We ran DFT (PBEsol) on Cd₂Mg₂SSe₃ (P3m1) (biaxially strained by +2% in the (112̄0) plane) and found that its atomic volume is 26.7 Å³/atom.
When Ti₂ZrHfS₈ (P3m1) is calculated with MACE-MPA-0+D3(BJ) (machine-learned potential), the atomic volume is 20.4 Å³/atom.
When NiMoTi₂ (P4/mmm) is calculated with SCAN+rVV10, the atomic volume is 14.4 Å³/atom.
When rhombohedral KNbO3 (R3m) is calculated with r2SCAN+D3(BJ), the atomic volume is 12.9 Å³/atom. When KNbO3 (P4mm) is measured, the volume is 12.98 Å³/atom (diffraction).
We ran rVV10 on rock-salt PbSe (Fm-3m) (-0.5% biaxial strain in the (110) plane) and found that its atomic volume is 30.2 Å³/atom. Experimentally, unstrained PbSe (Fm-3m) has a volume of 28.67 Å³/atom (298 K, diffraction).
When RbGaH4 (F-43m) is calculated with GAM, the atomic volume is 18.8 Å³/atom.
When C15 Cr₂Nb (Fd3̄m) (biaxially strained by +1.5% in the (001) plane) is calculated with MACE-MPA-0 (machine-learned potential), the atomic volume is 14.2 Å³/atom. In experiments on unstrained Cr2Nb (Fd-3m), the volume is 14.13 Å³/atom (diffraction).
We ran DFT (PBEsol) on VMo₂NbSi₄ (Pmm2) and found that its atomic volume is 14.4 Å³/atom.